Computed values

InCuSe2 [#121] by GGA-PBEsol -> V/N 25 Å^3/atom; vs experiment: InCuSe2 (I-42d): volume = 24.30 Å³/atom (293 K, diffraction)
TiTaCN [#25] by DFT-LDA -> V/N 10 Å^3/atom
InAgTe2O8 [#12], ε_biax = +1.5% in the (001) plane by r2SCANh -> V/N 16 Å^3/atom
CdSr2I6 [#162] by PET-OMat-S+D3(BJ) (machine-learned potential) -> V/N 42 Å^3/atom
pyrite-type MgO2, ε_biax = -1% in the (001) plane by r2SCAN+rVV10 -> V/N 9 Å^3/atom
CaY2Ag2Au [I4mm] by r2SCAN+SOC -> V/N 24 Å^3/atom
Mg3Hg4Se2Te5 [#160] by PET-MAD-S 1.6+D3(BJ) (machine-learned potential) -> V/N 32 Å^3/atom
ordered AgBSe0.5Te1.5 [#5], ε_biax = +1.5% in the (001) plane by r²SCAN -> V/N 23 Å^3/atom